Within r²SCAN+rVV10, Cl6K2LiLu [R-3m] is found to have an electron effective mass m* of 0.61 mₑ.
C16 Zr2Ni [I4/mcm] (-3% uniaxial strain along [100]) was studied in EAM (force field), where its average volume per atom equals 17.7 Å³/atom. Measurements on unstrained Zr2Ni (I4/mcm) find a volume of 18.32 Å³/atom (diffraction).
Within PET-OMAD-S (machine-learned potential), AsSbSnZn [R3m] (-2% uniaxial strain along [1-100]) is found to have a strain energy per atom of 2.450 meV atom⁻¹ and a longitudinal stress in uniaxial tension (+) or compression (−) of -1.407 GPa.
Within rev-vdW-DF2, MoReSe4 [Cm] (-3.6% uniaxial strain along [100]) is found to have a longest Re–X distance (X = first-shell neighbor) of 2.546 angstrom and an average transverse strain of 0.573 %.